Computed values

According to DFT-PBEsol, CsSiS3 (P-1) (-1.5% uniaxial strain along [100]) has a volume of 27.3 Å³/atom.
At the DFT-PBEsol level, VIr3 (Pm-3m) shows an electron-phonon coupling constant λ of 0.276 and an electrons' mean free path at 300 K of 10.60 nm.
According to PBEsol+SOC, Co₄HfV₃ (Im3̄m) (remark: doubtful: it includes the strain energy of another functional's geometry) has an energy of mixing from CoV and CoHf in the Pm-3m structure of 59.61 meV/atom.
At the DFT-r2SCAN level, ordered In₀.₇₅Ga₀.₂₅As (Pmm2) shows a calculated smallest direct gap of 0.174 eV. In experiments on In0.75Ga0.25As (alloy, F-43m), the band gap is 0.57 eV (13 K, photoluminescence).
At the EAM (force field) level, Ni5Ag (P4/mmm) shows a lowest optical phonon at the zone centre (negative if imaginary) of 70.95 cm⁻¹.
At the PET-OMAD-S+D3(BJ) (machine-learned potential) level, LiMgZrAu (F4̄3m) shows a lowest optical phonon at the zone centre (negative if imaginary) of 149.6 cm⁻¹.
According to DFT (LDA), Pd3S2 (R32) has a formation energy of -0.35 eV/atom.
At the DFT (LDA) level, InAlTe2 (Cm) shows a volume of 28.5 Å³/atom.
According to HSE03, Sb (I4/mmm) has a volume of 27.2 Å³/atom. Experimentally, Sb (R-3m) has a volume of 30.14 Å³/atom (diffraction).
According to DFT (LDA), Ge₃Te₄ (R3̄m) (remark: doubtful: it includes the strain energy of another functional's geometry) has a formation energy of -0.06 eV/atom.
At the WC level, ordered Si₀.₅Ge₀.₅ (P6̄m2) shows a volume of 21.3 Å³/atom.
According to MACE-MPA-0 (machine-learned potential), Sc₃CoAl₃Ge₂ (P6̄2m) has a shear modulus (Hill average) of 67.82 GPa, a Young's modulus (Hill average) of 168.8 GPa, an elastic constant C11 of 182.3 GPa, an elastic constant C12 of 64.92 GPa, an elastic constant C13 of 77.27 GPa and an elastic constant C33 of 187.8 GPa.
According to HISS, Au₂Cu₂TiS₄ (I4̄2m) (remark: without LO-TO splitting) has a highest zone-center phonon frequency of 414 cm-1.
According to r2SCAN+D3(BJ), CdSbI (P2₁/m) has a volume of 38.5 Å³/atom.
According to OFR2, HfSn₂GeO₈ (C2/m) has a volume of 11.5 Å³/atom.
According to r2SCAN+SOC, Ta₂WTi₂ (I4mm) has a density of states within about 0.2 eV of the Fermi level of 1.614 states/eV per atom.